Computed values

Compound & Space group & Functional & Remark & Volume [Å3/atom] & expt. \\
\hline
rhombohedral TlNdS$_2$ & R-3m & GGA-PBEsol & - & 26.6 & - \\
rhombohedral ordered Cd$_{0.25}$Zn$_{0.75}$Se$_{0.5}$Te$_{0.5}$ & R3m & Stillinger-Weber (force field) & - & 26.7 & - \\
TaGa2Al & I4/mmm & PET-OMAD-S (machine-learned potential) & - & 15.3 & - \\
In2AsSb & I-42d & HSE06 & - & 31.6 & - \\
rhombohedral Y$_2$Se$_3$ (diyttrium triselenide) & R-3c & GGA-PBEsol & - & 28.0 & - \\
tetragonal PdAg$_5$Sc$_2$In$_4$ & I4mm & MACE-MPA-0 (machine-learned potential) & doubtful: it relaxed to a cell whose proportions differ from the given one's by over 8% & 20.2 & - \\
Mo2O2I7Cl & P1 & rev-vdW-DF2 & - & 29.3 & - \\
rhombohedral Pt$_3$B$_2$ & R-3c & GGA-PBEsol & - & 12.1 & - \\
tetragonal CuFe$_2$Hf$_3$ & P4/mmm & SevenNet-0 (machine-learned potential) & - & 16.1 & - \\
tetragonal ordered FeNi$_6$Al$_{0.5}$Ga$_{0.5}$ & I4/mmm & GGA-PBEsol & - & 10.8 & - \\
Hf2Ti2Al3 & Cmmm & GGA-PBEsol & - & 17.3 & - \\
tetragonal Zn$_2$AgMg & I-4m2 & GGA-PBEsol & - & 15.8 & - \\
tetragonal Ga$_4$NbTiV$_4$ & P4/m & HSE12s & - & 14.6 & - \\
trigonal In$_2$V$_3$HfC$_2$ & P3m1 & PET-MAD-S 1.6 (machine-learned potential) & - & 14.4 & - \\
MgZrPtAg & F-43m & EAM (force field) & - & 18.6 & - \\
tetragonal IrRuO$_4$ & I4$_1$md & MACE-MPA-0 (machine-learned potential) & - & 11.0 & - \\
rhombohedral PbPdF$_6$ & R-3m & PET-MAD-S 1.6 (machine-learned potential) & - & 13.4 & - \\
Cu3VSTe3 & R3m & HSE06 & - & 25.0 & - \\
tetragonal CrK$_2$FrO$_4$ & I-42m & GGA-PBEsol & - & 19.8 & - \\
tetragonal SnZnPb$_2$Te$_4$ & P4/mmm & PET-OMat-S (machine-learned potential) & - & 32.4 & - \\
ZnCd2Hg2Se2Te3 & Cm & PET-OMAD-S (machine-learned potential) & - & 30.6 & - \\
orthorhombic ordered Sr$_{0.5}$Ca$_{0.5}$Mg$_2$AsP & Cmmm & HSE06 & - & 22.9 & - \\
pyrite cobalt disulphide & - & CHGNet 0.3.0 (machine-learned potential) & - & 13.8 & volume = 14.16 Å³/atom (295 K, diffraction) \\
tetragonal Al$_4$Ni$_3$Co$_3$Ta$_2$ & I4/mmm & r²SCAN & - & 12.3 & - \\
tetragonal Ga$_2$S$_2$Se & I4$_1$md & r²SCAN-L & - & 24.8 & - \\
tetragonal Nb$_4$O$_5$ & P4$_2$/nmc & GGA-PBEsol & - & 11.6 & volume = 11.83 Å³/atom (diffraction) \\
ScGeTaO6 & P42nm & r²SCAN & - & 11.0 & - \\
tetragonal Nb$_4$N$_5$ & I4/m & PET-MAD-S 1.6 (machine-learned potential) & - & 11.2 & volume = 11.28 Å³/atom (diffraction) \\
tetragonal InPt$_4$Pd$_4$ & I4/mmm & SevenNet-0 (machine-learned potential) & - & 16.2 & - \\
delta-yttrium(II) hydride & - & vdW-DF2 & - & 12.3 & volume = 11.71 Å³/atom (diffraction) \\
SnPbTi2O6 & I4mm & r²SCAN & - & 13.3 & - \\
monoclinic ordered CdGeAs$_{1.5}$P$_{0.5}$ & C2 & r²SCAN & - & 24.6 & - \\